Calculated properties

| Compound | Space group | System | Method | Result | experiment |
|---|---|---|---|---|---|
| WTe2 | Pmn21 | - | PBE+D3(BJ) | DOS near E_F (about ±0.4 eV) 0.290 states/eV per atom | - |
| hexagonal Nb3TiC2N2(11-20) slab | P-6m2 | 6.1 Å film | r2SCAN meta-GGA | E_vac − E_F 4.02 eV | - |
| rhombohedral ordered Cd0.75Mg0.25Se | R-3m | - | r2SCAN meta-GGA | DOS near E_F (about ±0.4 eV) 0.090 states/eV per atom | - |
| orthorhombic ordered Ta0.5Nb0.5Al3 | Cmmm | V_Al (q = 0) center (site 1 of 3), under -0.75% of biaxial strain in the (010) plane ({001} on the underlying tetragonal axes), 32-atom cell, from the pure elements | PET-OMAD-S (machine-learned potential) | E_form 1.89 eV | - |
| orthorhombic SnSi4Ge2C3 | Imm2 | - | DFT (PBE) | D_calc 4.439 g/cc; average nearest-neighbor distance ⟨d_NN⟩ 2.058 angstrom; cell length a 3.513 angstrom; lattice parameter b 17.44 angstrom; lattice parameter c 5.037 angstrom; mean nearest-neighbour (NN) distance of germanium for a coordination number of 4 2.380 angstrom | - |
| Li2CdZnP2 | R3m | (11-20) surface, 8.4 Å film | PBE0@PBE | calculated E_gap 2.46 eV | - |
| LiGaO2 | P4/mmm | (110) surface, 4.2 Å film | PBE+D3(BJ) | surface formation energy 0.69 J m-2 | - |
| 6R-tantalum disulfide | - | atomically thin sheet, 1 layer | DFT (PBEsol) | E_vac − E_F 5.07 eV | TaS2 (P63/mmc): work function 5.6 eV |